Calculated properties

Within DFT-HSE06, the S(O) defect (site 1 of 5) in V₂BaO₆ (C222, no. 21) (1-in-18 replacement) is found to have a calculated widest DOS gap near the Fermi level EF of 3.026 eV and a calculated HOMO-LUMO energy gap ΔEHL of 3.026 eV.
V substituting for S in GaS (R-3m) (12.5% V) was studied in B1WC (remark: doubtful: the moment doesn't fit the electron count, so bands are partly filled on this k-mesh), where its calculated widest DOS gap near the Fermi level EF equals 0.249 eV, its calculated HOMO-LUMO energy gap ΔEHL equals 0.000 eV, its net μ_spin per cell equals 3.5 Bohr magnetons and its largest local magnetic moment (spin contribution) equals 2.699 Bohr magnetons. Measurements on GaS (3-layer polytype, R-3m) find a band gap of 2.55 eV (film, room-temperature photoluminescence).
The Ti(Fe) defect in FeLa₂LiO₆ (R3̄, no. 148) (1-in-4 replacement) was studied in DFT-HSE06 (remark: not the ground state), where its calculated widest DOS gap near the Fermi level EF equals 2.088 eV, its calculated HOMO-LUMO energy gap ΔEHL equals 0.323 eV and its largest local magnetic moment (spin contribution) equals 2.726 Bohr magnetons.
Within TASK, the Liᵢ[0] defect in MgBa₂P₂ (Ibam, no. 72) (supercell size: 30 atoms) is found to have a calculated widest DOS gap near the Fermi level EF of 1.859 eV and a calculated HOMO-LUMO energy gap ΔEHL of 0.000 eV.